{"compound": "MnP-type CrP", "system": "(001) face, thickness t = 8.9 Å", "method": "PBE", "remark": "doubtful", "specific surface energy [J m⁻²]": 2.0}
{"compound": "C15 SrPt2", "system": "V_{Pt}[0], 24 atoms per supercell", "method": "SCAN", "density of electronic states g(E) within roughly 0.4 eV on either side of the Fermi level [states/eV per atom]": 0.530}
{"compound": "TiIrSi2", "space_group": "P21/m, no. 11", "system": "(010) face, thickness t = 4.0 Å", "method": "PBEsol", "average nearest-neighbour interatomic distance [Å]": 2.489, "height difference between the highest and lowest nuclei in the film [Å]": 2.624, "shortest interatomic distance d_min [Å]": 2.438}
{"compound": "CsTl3Sn2Cl12", "space_group": "P-4m2, no. 115", "method": "PET-OMat-S (machine-learned potential)", "enthalpy of formation [eV per atom]": -1.3}
{"compound": "W2MoS4Se2", "space_group": "Cm, no. 8", "method": "r²SCAN+D3(BJ)", "average interlayer spacing [Å]": 6.302}
{"compound": "Ga5N2P2As", "space_group": "R3m, no. 160", "system": "H_{i}[0], 40-atom supercell, elemental reference states", "method": "LDA", "defect formation energy [eV]": 0.0}
{"compound": "Mo3WS4Se4", "space_group": "R3m, no. 160", "system": "Br_{Se} (next to 3 Mo), substituted fraction x = 1/8", "method": "PBE+D3(BJ)", "remark": "doubtful", "substitution energy [eV]": 1.1}
{"compound": "MgZnGa4O8", "space_group": "F-43m, no. 216", "system": "V_{Ga}[0], 28-atom supercell, elemental reference states", "method": "vdW-DF-C09", "remark": "doubtful: it includes the strain energy of another functional's geometry", "defect formation energy [eV]": 9.5}
{"compound": "orthorhombic MgSiN2", "space_group": "Pna21, no. 33", "method": "PBEsol", "enthalpy of formation [eV per atom]": -1.3}
{"compound": "TiW6", "space_group": "C2/m, no. 12", "method": "r2SCAN", "theoretical VBM–CBM gap [eV]": 0.0}
{"compound": "Hf2TaWC3", "space_group": "R3m, no. 160", "system": "Sc_{Ta}, substituted fraction x = 1/4", "method": "r2SCAN", "density of electronic states g(E) within roughly 0.4 eV on either side of the Fermi level [states/eV per atom]": 0.377}
{"compound": "RuTi", "space_group": "Pm-3m, no. 221", "system": "(110) face, thickness t = 6.4 Å", "method": "PBEsol", "density of electronic states g(E) within roughly 0.2 eV on either side of the Fermi level [states/eV per atom]": 0.715}
{"compound": "Zn2SeTe", "space_group": "Cm, no. 8", "system": "Se_{Te}[0], in-plane strain: -1.5% biaxial, plane: (11-20), cell size: 32 atoms, μ_i = μ_i(pure element)", "method": "r²SCAN+rVV10", "remark": "doubtful: it includes the strain energy of another functional's geometry", "defect formation energy [eV]": -0.8}
{"compound": "CdMn2S4", "space_group": "Fd-3m, no. 227", "method": "SevenNet-l3i5 (machine-learned potential)", "remark": "not the ground state", "stiffness matrix element C11 [GPa]": 59.42, "stiffness matrix element C12 [GPa]": 62.01, "stiffness matrix element C44 [GPa]": 22.48, "largest normal-mode wavenumber at the simulation cell's Brillouin-zone center [cm⁻¹]": 347.8}
{"compound": "Ta4N5", "space_group": "I4/m, no. 87", "system": "(001) face, thickness t = 8.5 Å", "method": "PBEsol", "density of electronic states g(E) within roughly 0.2 eV on either side of the Fermi level [states/eV per atom]": 0.356}
{"compound": "wurtzite InP", "system": "(11-20) face, thickness t = 6.3 Å", "method": "PBE", "specific surface energy [J m⁻²]": 0.6, "experiment": "InP (F-43m): surface energy = 0.86 J/m² ((110) face, fracture surface energy)"}
{"compound": "SnSiO4", "space_group": "C2, no. 5", "method": "PBE", "orientationally averaged effective hole mass (harmonic average) [m_0]": 2.295, "largest normal-mode wavenumber at the simulation cell's Brillouin-zone center [cm⁻¹]": 1054}
{"compound": "YGa2Al3N6", "space_group": "Cm", "system": "neutral Al vacancy (site 3 of 3), 36-atom cell", "method": "LDA", "net spin magnetic moment per cell [μ_B]": 3, "maximum atom-resolved spin moment [μ_B]": 0.468}
{"compound": "LiGeTaO5", "space_group": "C2/c, no. 15", "method": "HSE06@PBE", "theoretical VBM–CBM gap [eV]": 5.8}
{"compound": "TaWN2", "space_group": "Imm2, no. 44", "system": "(100) face, thickness t = 5.8 Å", "method": "PBE", "work function [eV]": 4.5}
{"compound": "AlB3P2As2", "space_group": "R3m, no. 160", "system": "Se_{As} (3-fold site), substituted fraction x = 1/8", "method": "LDA", "substitution energy [eV]": 1.2}
{"compound": "rutile GeO2", "space_group": "P42/mnm", "system": "neutral Ge vacancy, 48-atom cell, O-rich", "method": "SevenNet-l3i5+D3(BJ) (machine-learned potential)", "defect formation energy [eV]": 7.0}
{"compound": "LaSiGeTaO8", "space_group": "I-4m2", "system": "(100) surface, 10.4 Å film", "method": "PBE", "remark": "doubtful: it includes the strain energy of another functional's geometry", "specific surface energy [J m⁻²]": 0.5}
{"compound": "diamond-cubic Ge", "space_group": "Fd-3m, no. 227", "method": "rSCAN", "atomic volume [Å³/atom]": 23, "experiment": "volume = 22.63 Å³/atom (298 K, diffraction)"}